Simulation summary

| crystal | symmetry | case | theory | remark | result | expt. |
|---|---|---|---|---|---|---|
| Ba₂Ga₃Si | P6/mmm | (112̄0) in-plane biaxial strain of -2% | DFT-r2SCAN | - | lowest q = 0 optical phonon frequency ν_opt (minus sign if imaginary) 64.22 1/cm | - |
| SrLa₂TiO₆ | R3̄ | - | DFT-HSE06 | - | formation energy -3.30 eV per atom | - |
| ScO₂ | P1̄ | uniaxial strain ∥ [001]: +3%, transverse dimensions constant | DFT-r2SCAN | - | mean density of states in a window of roughly ±0.2 eV centred on EF 0.319 states/eV per atom; strain energy per atom 6.429 meV atom⁻¹; longitudinal stress in uniaxial tension (+) or compression (−) 5.974 GPa | - |
| Tl₂ZrCl₄I₂ | C2/m | - | DFT-PBEsol | - | formation energy -1.36 eV per atom | - |
| β-GaS | P6₃/mmc | uniaxial strain ∥ [112̄0]: +3%, transverse dimensions constant | HSE06+D3 | without LO-TO splitting | highest-frequency Γ mode without LO–TO splitting 359 1/cm | unstrained GaS (layered hexagonal, P63/mmc): highest zone-centre phonon = 359 cm⁻¹ (Raman spectroscopy) |
| SrIn₄Bi₂ | C2/m | - | HSEsol+SOC | - | computed band gap 0.00 eV | - |
| HfTi₂Te₃H₆ | Cm | - | DFT-r2SCAN | - | highest zone-center phonon frequency of the computed cell 1312 1/cm; mixing energy relative to HfTeH₂ and TiTeH₂ in the R3m structure 8.607 meV atom⁻¹ | - |
| Sc2Te2O6ClF | Pm | - | r2SCAN+D3(BJ) | - | relative permittivity εr (electronic contribution, averaged over directions) 3.442; long-wavelength refractive index n∞ averaged over polarisation directions 1.855 | - |
| Mn₃ZnC | Pm3̄m | - | DFT-HSE06 | - | net magnetic moment μ 2.20 μB/atom | saturation moment per atom = 0.6 μB (perovskite) |
| YFI₂ | P6₃/mmc | +3% equibiaxial strain in (112̄0), other strain components zero | rVV10 | without LO-TO splitting | highest-frequency Γ mode without LO–TO splitting 277 1/cm | - |
| DyVO₄ | I4₁/amd | - | HSE03 | - | computed band gap 3.69 eV | band gap = 3.72 eV (powder, diffuse reflectance) |
| SnMoO₄ | I4₁md | - | DFT-r2SCAN | not the ground state | atomic volume 11.8 Å³ per atom | - |
| In2GaAl3P6 | P3m1 | - | DFT-PBEsol | - | polycrystalline shear wave velocity 3.352 km/s; Debye temperature from elastic wave velocities 397.1 K | - |
| LiCa₂PO | P4/mmm | - | DFT-PBEsol | - | Debye temperature from elastic wave velocities 594.5 K | - |
| Mg₂CdZnO₄ | I4̄2m | - | DFT-r2SCAN | - | a 4.708 Å; lattice parameter c 9.240 Å; D_calc 4.709 g/cm^3; average nearest-neighbor distance 2.004 Å; shortest Cd nearest-neighbour distance 2.186 Å; d_max from Cd to its first coordination shell 2.186 Å | - |
| In₂AlGaTe₄ | I4̄2m | - | DFT-r2SCAN | - | atomic volume 31.1 Å³ per atom | - |
| AgYAl | P6₃/mmc | - | DFT (LDA) | - | atomic volume 20.2 Å³ per atom | - |
| Na2WO4 | Fd-3m | - | DFT-HSE06 | - | computed band gap 6.73 eV | - |
| TiNiAl | P6₃/mmc | - | MACE-MPA-0 (machine-learned potential) | - | bulk elastic modulus 132 GPa | - |
| MgS | P63mc | - | DFT-r2SCAN | - | total (electronic + ionic) dielectric constant 6.3 | MgS (rock salt, Fm-3m): static permittivity = 11 |
| AuCa | Cmcm | - | BEEF-vdW | doubtful: it relaxed to a cell whose proportions differ from the given one's by over 8%; without LO-TO splitting | highest-frequency Γ mode without LO–TO splitting 172 1/cm | - |
| BaMn₂As₂O | P4/mmm | - | DFT-PBEsol | - | polycrystalline shear wave velocity 2.163 km/s; Debye temperature from elastic wave velocities 276.1 K | - |
| CaMgZn₂In | I4̄m2 | in the unit cell of CaMgZn₂Al | PET-MAD-S 1.6 (machine-learned potential) | without LO-TO splitting | highest-frequency Γ mode without LO–TO splitting 269 1/cm | - |
| Pb₃Sn₂SeTe₄ | I4mm | at 3 GPa | DFT-r2SCAN | - | relative volume variation -6.408 % | - |
| CaCu₂P | I4̄m2 | - | DFT (LDA) | - | formation energy -0.41 eV per atom | - |
| MgLa2GeO6 | R-3 | +3% uniaxial strain along [11-20] | DFT (LDA) | doubtful | strain energy per atom 7.201 meV atom⁻¹; longitudinal stress in uniaxial tension (+) or compression (−) 7.565 GPa | - |
| Zr₄AgGa | I422 | - | mBEEF | - | mean density of states in a window of roughly ±0.2 eV centred on EF 1.110 states/eV per atom | - |
| Al2PSb | R3m | at 2 GPa | DFT (LDA) | - | atomic volume 23.3 Å³ per atom | - |
| CsKTl₂Pb₂ | P4mm | - | DFT-r2SCAN | - | atomic volume 40.1 Å³ per atom | - |
| MgZn2Te3 | P3m1 | - | DFT-HSE06 | - | atomic volume 30.5 Å³ per atom | - |
| H₂Pb₂SOI₂ | Cm | - | r2SCAN+rVV10 | - | effective mass of electrons 0.36 mₑ | - |
| RbVOBrCl₃ | P1 | - | DFT-PBEsol | - | polycrystalline shear wave velocity 1.155 km/s; Debye temperature from elastic wave velocities 128.9 K | - |